r²SCAN predicts that Cu2Be3Se4 in C2 has a ΔHf of -0.57 eV per atom.

r²SCAN gives Ag₆BaO₈ in Fm3̄m a density of 5.83 g/cm3, a cohesive energy (E_coh) of 3.28 eV per atom and a DOS at the Fermi level of 0.529 per eV per atom.

r2SCAN+rVV10 predicts that Rb2AuBi in P63/mmc has a magnetic moment of 0.00 Bohr magnetons per atom.

r2SCAN linear response, Monte Carlo predicts that CdFe₂Se₄ in I4̄ (transition: Curie) has a Curie point from linear-response theory of 844 K.

HSE gives AgCuFe₂Te₄ in I4̄2m a computed direct band gap of 1.36 eV.

GGA-PBE predicts that Ir2RhSi in I4/mcm has a ΔHf of -0.45 eV per atom.

GGA-PBE predicts that cubic Cl₆K₂Re has a density of 3.11 g/cm3, a decomposition energy ΔEd (compound minus competing phases) of -65 meV per atom and a cohesive energy (E_coh) of 3.35 eV per atom. As measured, Cl6K2Re (Fm-3m) has a density of 3.34 g/cm³ (298 K).

LDA against the same mixture gives F₆LiLuTl₂ in Fm3̄m (compare: mixture) a LDA energy relative to the mixture of competing phases of 41 meV per atom.

GGA-PBEsol predicts that Ga₃GeZr₅ in P6₃/mcm has a magnetic moment of 0.00 Bohr magnetons per atom.

r²SCAN predicts that BiTi₂ in I4/mmm (non-spin-polarized) has a shear modulus μ of 29 GPa and an E of 78 GPa.

GGA-PBE predicts that BiO₄V in R3 has a mean atomic volume of 25.4 Å3/atom. Experiment gives BiO4V (Pbcn) a volume of 13.51 Å³/atom (diffraction).

r²SCAN gives ArSi3O6 in I41/amd a computed Eg of 6.43 eV.